Computed values

Formula  Space group  Functional  Remark  Result  experiment
triclinic Fe4As5O13  P-1  r2SCAN+U  the magnetic order is undecided  maximum on-site magnetic moment 3.98 μB; magnetization 0.15 T; energy of the lowest non-ferromagnetic order relative to the ferromagnetic state -36 meV per magnetic atom  -
orthorhombic Co7Ge (cobalt germanide)  Pmm2  r2SCAN  -  maximum on-site magnetic moment 1.95 μB; magnetization 1.58 T; absolute DOS spin polarization at EF 55 %; energy of the lowest non-ferromagnetic order relative to the ferromagnetic state 111 meV per magnetic atom  -
VSiO3  C2/c  HSE06  -  maximum on-site magnetic moment 2.24 μB; magnetization 0.00 T; energy of the lowest non-ferromagnetic order relative to the ferromagnetic state -155 meV per magnetic atom  -
cubic La4N (lanthanum nitride)  Pm-3m  r2SCAN  the magnetic order is undecided  maximum on-site magnetic moment 0.26 μB; magnetization 0.00 T; absolute DOS spin polarization at EF 0.00 %  -
tetragonal Ce3In4Ge (cerium indium germanide)  I4/mcm  r2SCAN+rVV10  the magnetic order is undecided  maximum on-site magnetic moment 0.97 μB; magnetization 0.05 T; absolute DOS spin polarization at EF 9 %; energy of the lowest non-ferromagnetic order relative to the ferromagnetic state -2 meV per magnetic atom  -
triclinic Ti7Re(CO3)16  P-1  r2SCAN  the magnetic order is undecided  maximum on-site magnetic moment 1.39 μB; magnetization 0.04 T; energy of the lowest non-ferromagnetic order relative to the ferromagnetic state 0.0 meV per magnetic atom  -
orthorhombic CuCrTeO6  Pnn2  r2SCAN+U  -  maximum on-site magnetic moment 2.27 μB; magnetization 0.13 T; absolute DOS spin polarization at EF 100 %  -
Ti2MnOs  Fm-3m  r2SCAN  -  maximum on-site magnetic moment 1.72 μB; magnetization 0.14 T; absolute DOS spin polarization at EF 73 %; energy of the lowest non-ferromagnetic order relative to the ferromagnetic state 96 meV per magnetic atom  -
orthorhombic Pr5CoSb2 (praseodymium cobalt antimonide)  Pnma  r2SCAN+rVV10  4f moments left out  maximum on-site magnetic moment 1.30 μB; magnetization 0.00 T; absolute DOS spin polarization at EF 0.00 %; energy of the lowest non-ferromagnetic order relative to the ferromagnetic state -25 meV per magnetic atom  -
orthorhombic VMoAs2 (vanadium molybdenum arsenide)  Pmc2_1  r2SCAN  -  maximum on-site magnetic moment 1.31 μB; magnetization 0.00 T; absolute DOS spin polarization at EF 0.00 %; energy of the lowest non-ferromagnetic order relative to the ferromagnetic state -32 meV per magnetic atom  -
rhombohedral Y6VO12 (yttrium vanadium oxide)  R-3  r2SCAN  -  maximum on-site magnetic moment 0.16 μB; magnetization 0.05 T; absolute DOS spin polarization at EF 100 %; energy of the lowest non-ferromagnetic order relative to the ferromagnetic state 13 meV per magnetic atom  -
Ti2VO4  C2/m  HSE06  -  maximum on-site magnetic moment 2.13 μB; magnetization 0.00 T; energy of the lowest non-ferromagnetic order relative to the ferromagnetic state -44 meV per magnetic atom  -
rhombohedral Cu3MgFe2O8 (copper magnesium iron oxide)  R-3m  r2SCAN+U  -  maximum on-site magnetic moment 3.71 μB; magnetization 0.41 T; absolute DOS spin polarization at EF 100 %; energy of the lowest non-ferromagnetic order relative to the ferromagnetic state -188 meV per magnetic atom  -
orthorhombic RbYMnTe3 (rubidium yttrium manganese telluride)  Cmcm  r2SCAN+rVV10  -  maximum on-site magnetic moment 4.25 μB; magnetization 0.00 T; energy of the lowest non-ferromagnetic order relative to the ferromagnetic state -61 meV per magnetic atom  -
rhombohedral WGa31Sb8As24  R3m  r2SCAN+rVV10  the magnetic order is undecided  maximum on-site magnetic moment 0.54 μB; magnetization 0.00 T; absolute DOS spin polarization at EF 0.00 %; energy of the lowest non-ferromagnetic order relative to the ferromagnetic state -2 meV per magnetic atom  -
rhombohedral MnGe2Se4  R-3m  r2SCAN+U+rVV10  -  maximum on-site magnetic moment 4.25 μB; magnetization 0.00 T; absolute DOS spin polarization at EF 0.00 %; energy of the lowest non-ferromagnetic order relative to the ferromagnetic state -58 meV per magnetic atom  -
triclinic Fe7Al(PO4)8  P1  r2SCAN+U  the magnetic order is undecided  maximum on-site magnetic moment 3.86 μB; magnetization 0.08 T; energy of the lowest non-ferromagnetic order relative to the ferromagnetic state -14 meV per magnetic atom  -
orthorhombic Ba2La4CuPtO10  Cmmm  r2SCAN+U  the magnetic order is undecided  maximum on-site magnetic moment 0.63 μB; magnetization 0.04 T; energy of the lowest non-ferromagnetic order relative to the ferromagnetic state 0.0 meV per magnetic atom  -
monoclinic Ca7SnV8O16 (calcium tin vanadium oxide)  C2  HSE06  -  maximum on-site magnetic moment 2.22 μB; magnetization 0.00 T; energy of the lowest non-ferromagnetic order relative to the ferromagnetic state -118 meV per magnetic atom  -
monoclinic bismuth manganite  C2/c  r2SCAN+rVV10  -  maximum on-site magnetic moment 3.79 μB; magnetization 0.78 T; energy of the lowest non-ferromagnetic order relative to the ferromagnetic state 52 meV per magnetic atom  net moment 0.78 μB/atom (at 5 K); BiMnO3 (monoclinic perovskite, C2): ordered moment 3.2 μB (for Mn, 20 K, neutron powder diffraction)
triclinic Ca12V7ReO32 (calcium vanadium rhenium oxide)  P1  r2SCAN  the magnetic order is undecided  maximum on-site magnetic moment 0.70 μB; magnetization 0.04 T; energy of the lowest non-ferromagnetic order relative to the ferromagnetic state 0.0 meV per magnetic atom  -
hexagonal Ti3Rh2Cd3 intermetallic  P-62m  r2SCAN  the magnetic order is undecided  maximum on-site magnetic moment 0.22 μB; magnetization 0.00 T; absolute DOS spin polarization at EF 0.00 %; energy of the lowest non-ferromagnetic order relative to the ferromagnetic state -3 meV per magnetic atom  -
CoIn3Al8Sb12  P1  r2SCAN+rVV10  -  maximum on-site magnetic moment 2.06 μB; magnetization 0.03 T; absolute DOS spin polarization at EF 96 %; energy of the lowest non-ferromagnetic order relative to the ferromagnetic state 14 meV per magnetic atom  -
monoclinic Ag3ZnF6 (silver zinc fluoride)  P2_1/c  r2SCAN  -  maximum on-site magnetic moment 0.51 μB; magnetization 0.00 T; energy of the lowest non-ferromagnetic order relative to the ferromagnetic state -3 meV per magnetic atom  -